Simulation summary

When a neutral Ru-on-Nb antisite in NbRu2Al [P4/mmm] (32-atom cell, from the pure elements) is calculated with PBE, the defect formation energy is 1.35 eV.
We ran MACE-MPA-0 (machine-learned potential) on a neutral Tl vacancy (V_Tl) (site 1 of 2) in Mg-Hf-Tl compound Mg₃Hf₃Tl₂ [Amm2, No. 38] (supercell size: 32 atoms, reference: pure elements) and found that its defect formation energy is 2.13 eV.
When the (100) surface of Hf2Ag [I4/mmm] (8.0 Å film) is calculated with PBEsol, the average DOS within approximately ±0.2 eV of the Fermi level is 0.996 states/eV per atom.
When AgPS₃ [C2/m, No. 12] is calculated with HSE06@PBE, the calculated direct band gap is 2.877 eV.
When Bi on the Si site (Bi_Si) (site 3 of 5) in PbSi₅Ge₆ [P3m1, No. 156] (with 6.67% bismuth) is calculated with r2SCAN, the unit cell dimension a is 4.037 Å, the cell length c is 19.89 Å, the average distance from the dopant site to its 4 nearest neighbors is 2.748 Å and the volume change per atom is 2.737 %.
We ran PBE on the (001) surface of YSc₄N₅ (yttrium scandium nitride) [I4/m, No. 87] (6.9 Å thick layer) and found that its mean nearest-neighbour distance is 2.224 Å, its film thickness (nucleus to nucleus) is 4.764 Å and its minimum interatomic distance is 2.194 Å.
When hcp Cd [P63/mmc] (under +2% of biaxial strain in the (0001) plane) is calculated with PBE, the unit cell dimension a is 3.096 Å and the cell length c is 5.560 Å. Measurements on unstrained Cd (hexagonal, P63/mmc) find a = 2.98, c = 5.62 Å.
When a sheet of Ga2TeSe [P63mc] (2 layers) is calculated with LDA (remark: doubtful), the electron affinity (EA) is 4.87 eV.
We ran PBEsol on Ga₂AlInP₄ (gallium aluminum indium phosphide) [Pm, No. 6] and found that its mean separation ⟨d⟩ between aluminum and its 4 closest neighbors is 2.385 Å and its mean separation ⟨d⟩ between indium and its 4 closest neighbors is 2.493 Å.
When the (010) surface of HfTaSi (hafnium tantalum silicide) [Ima2, No. 46] (6.3 Å thick layer) is calculated with PBEsol, the electron work function is 3.52 eV.
We ran SCAN on SiGe(010) surface [Ama2, No. 40] (11.1 Å layer with hydrogen surface passivation) and found that its ionization potential (IP) is 4.93 eV.
We ran r2SCAN on Cs2PtC2 [P-3m1] and found that its unit cell dimension a is 5.703 Å, its cell length c is 5.213 Å, its crystallographic density Dx is 5.485 g/cm^3, its mean nearest-neighbour distance is 2.236 Å and its minimum interatomic distance is 1.269 Å. When it is measured, a = 5.63, c = 5.229 Å (diffraction).
When the (10-10) surface of HfZr₂N₃ (hafnium zirconium nitride) [P-3m1, No. 164] (8.3 Å thick layer) is calculated with WC (remark: doubtful: it includes the strain energy of another functional's geometry), the surface energy γ is 2.94 J/m2.
We ran rSCAN on the (11-20) surface of wurtzite AlP [P63mc] (15.5 Å film) and found that its calculated band gap is 2.22 eV. Experimentally, bulk AlP (F-43m) has a band gap of 2.5 eV (4 K, excitonic edge of the indirect gap).
We ran LDA on Pb2AlNbO6 [P4/mmm] and found that its unit cell dimension a is 3.909 Å and its cell length c is 7.717 Å.
When a neutral P vacancy (next to 4 Ga) in Ga3AlP4 [Amm2] (32-atom cell, from the pure elements) is calculated with PBE, the defect formation energy is 3.40 eV.